{"formula": "InScN₂ (indium scandium nitride)", "sg": "P3m1", "xc": "r2SCAN", "calculated smallest valence-to-conduction band gap at the same k-point [eV]": 1.510}
{"formula": "SnSiO₄", "sg": "Pmn2₁", "xc": "vdW-DF-C09", "conduction-band effective mass [m₀]": 0.28}
{"formula": "wurtzite ZnS", "case": "-2.4% uniaxial strain along [11-20]", "xc": "PBEsol", "hole conductivity effective mass (directional harmonic mean) [m₀]": 0.430, "energy relative to the unstrained structure [meV atom⁻¹]": 3.487, "uniaxial stress (tension positive) [GPa]": -2.325, "observed": "unstrained ZnS (P63mc): hole mass 1.4 m_e (along c, top)"}
{"formula": "CaZn₃O₄ (calcium zinc oxide)", "sg": "R3m", "case": "-3.6% uniaxial strain along [11-20], other dimensions held", "xc": "HSE06+D4", "calculated band-gap energy [eV]": 2.49}
{"formula": "ZrTaC₂ (zirconium tantalum carbide)", "sg": "P4/mmm", "xc": "PBEsol", "density of states within about 0.2 eV of the Fermi energy [states/eV per atom]": 0.284, "avg. Fermi velocity v_F [10⁵ m/s]": 7.512}
{"formula": "PtS2", "sg": "P-3m1", "case": "+1.6% biaxial strain in the (0001) plane, other dimensions held", "xc": "PBE+D3(BJ)", "minimum optical phonon frequency ω_min at the Γ point (imaginary modes negative) [1/cm]": 285.6}
{"formula": "TaNbC2", "sg": "Ama2", "xc": "rev-vdW-DF2", "density of states within about 0.4 eV of the Fermi energy [states/eV per atom]": 0.751}
{"formula": "intermetallic Rh₂Ni₃Al₁₀", "sg": "P4/mmm", "case": "+3% biaxial strain in the (001) plane", "xc": "PET-OMat-S (machine-learned potential)", "energy relative to the unstrained structure [meV atom⁻¹]": 17.05, "mean biaxial stress (tension positive) [GPa]": 5.559}
{"formula": "HfO2", "sg": "P42/nmc", "xc": "LDA", "cell length a [Å]": 3.527, "lattice parameter c [Å]": 5.075, "calculated density [g/cm3]": 11.07, "average nearest-neighbor distance [Å]": 2.051, "observed": "HfO2 (tetragonal, P42/nmc): density 10010 kg/m³"}
{"formula": "Pb3S2Te", "sg": "Cmcm", "xc": "RPBE", "remark": "doubtful: it includes the strain energy of another functional's geometry", "energy difference ΔE with respect to the I4/mmm ordered configuration [meV atom⁻¹]": -3.329}
{"formula": "intermetallic HfWCo", "sg": "Fmmm", "case": "-1.5% biaxial strain in the (100) plane", "xc": "PBEsol", "average volume per atom [A^3/atom]": 14.9}
{"formula": "In₂AlP₂As", "sg": "Cm", "case": "-2% uniaxial strain along [010]", "xc": "PBEsol", "remark": "doubtful", "average ε_∞": 11.06, "polarization-averaged long-wavelength refractive index": 3.326}
{"formula": "AgCuAs₂S₂", "sg": "Pmn2₁", "case": "-1.5% uniaxial strain along [100]", "xc": "PBEsol", "longest Ag–neighbour distance in the first coordination sphere [Å]": 2.520, "avg. transverse strain ε_T [%]": 0.465}
{"formula": "Cd₄Hg₂STe₅", "sg": "P3m1", "case": "+1% uniaxial strain along [0001]", "xc": "LDA", "energy relative to the unstrained structure [meV atom⁻¹]": 0.582, "uniaxial stress (tension positive) [GPa]": 0.584}
{"formula": "AlN", "sg": "Fm-3m", "case": "-2% biaxial strain in the (111) plane", "xc": "MEAM (force field)", "average volume per atom [A^3/atom]": 8.3, "observed": "unstrained AlN (P63mc): volume 10.43 Å³/atom (diffraction)"}
{"formula": "PbCdBr₄ (lead cadmium bromide)", "sg": "P2/m", "xc": "rev-vdW-DF2", "Br-site bond length averaged over the 3 nearest neighbours [Å]": 2.932}
{"formula": "TaMn2", "sg": "P63/mmc", "xc": "SevenNet-l3i5 (machine-learned potential)", "average volume per atom [A^3/atom]": 13.2, "observed": "volume 13.26 Å³/atom (diffraction)"}
{"formula": "Ge2C3", "sg": "R-3m", "xc": "HSEsol", "calculated band-gap energy [eV]": 1.11}
{"formula": "spinel ZnCrFeO₄", "sg": "Imma", "xc": "PBE+U", "cell length a [Å]": 6.005, "unit-cell edge length b [Å]": 6.030, "lattice parameter c [Å]": 8.493}
{"formula": "MgZnO₂ (magnesium zinc oxide)", "sg": "Pmc2₁", "case": "-1.6% uniaxial strain along [100]", "xc": "PBEsol", "energy relative to the unstrained structure [meV atom⁻¹]": 1.234, "uniaxial stress (tension positive) [GPa]": -2.017}
{"formula": "CoMnAs₂ (cobalt manganese arsenide)", "sg": "Pmn2₁", "xc": "LDA", "net magnetic moment μ [μ_B/atom]": 0.29}
{"formula": "Li₄GaBSb₂", "sg": "R3̄m", "case": "at 6 GPa", "xc": "PBE", "calculated band-gap energy [eV]": 0.00}
{"formula": "intermetallic Ru₂NiAl₃", "sg": "Cmmm", "case": "+1.5% biaxial strain in the (001) plane", "xc": "LDA", "calculated band-gap energy [eV]": 0.00}
{"formula": "Hf₂CoNi₂Si₄ (hafnium cobalt nickel silicide)", "sg": "Imm2", "xc": "PBE", "longest Co–neighbour distance in the first coordination sphere [Å]": 2.612}